First-principles data

tetragonal CoPt [P4/nmm, tetragonal] | GGA-PBEsol | formation enthalpy -0.04 eV/atom [measured: CoPt (P4/mmm): formation enthalpy = -25 kJ/mol (thermochemical compilation)]
orthorhombic Ba$_3$Si$_4$ [Immm, orthorhombic] | MACE-MPA-0 (machine-learned potential) | formation enthalpy -0.43 eV/atom [measured: Ba3Si4 (P42/mnm): formation enthalpy = -354.9 kJ/mol, or -0.5255 eV/atom (powder, Knudsen effusion vapour pressures)]